[GGA-PBEsol] L12 Pt₃Sn, at 8 GPa: room-temperature resistivity = 43.5 μΩ-cm; vs observed: Pt3Sn (Pm-3m): resistivity 162 μΩ cm (film, 60 nm, 295 K, DC transport on a Hall bar)
[GGA-PBEsol] hcp zinc metal, at 5 GPa: room-temperature resistivity = 4.4 μΩ-cm; vs observed: Zn (hexagonal, P63/mmc) at ambient pressure: resistivity 5.92 μΩ cm (298 K)